* cubic GeAs₃ (Im3̄m): GGA-PBE bulk modulus 75 GPa
* rhombohedral InGaAl₂Se₆ (R3): MACE-MPA-0 (machine-learned potential) bulk modulus 59 GPa
* tetragonal AlInP₂ (P4̄m2): r²SCAN bulk modulus 80 GPa
* Ag2CuIn (P3m1): GGA-PBEsol bulk modulus 100 GPa
* trigonal Cd₆SeSTe₄ (P3): PET-OMat-S+D3(BJ) (machine-learned potential) bulk modulus 44 GPa
* Co2IrPtNi4Si8 (Pm): PET-OMat-S (machine-learned potential) bulk modulus 176 GPa
* tetragonal FePdPb₄ (I422): PET-OMat-S (machine-learned potential) bulk modulus 42 GPa
* monoclinic SnSi₅N₈ (Pm): GFN1-xTB (tight binding) bulk modulus 147 GPa
* gray tin (Sn): GFN1-xTB (tight binding) bulk modulus 59 GPa; vs observed: bulk modulus 43 GPa (diamond cubic (alpha))
* monoclinic GaAl₅As₅P (Pm): GFN1-xTB (tight binding) bulk modulus 66 GPa
* Al4Ni3Ag (R-3m): SevenNet-0 (machine-learned potential) bulk modulus 132 GPa
* Ru3AlSi2 (P-3m1): PET-OMAD-S (machine-learned potential) bulk modulus 233 GPa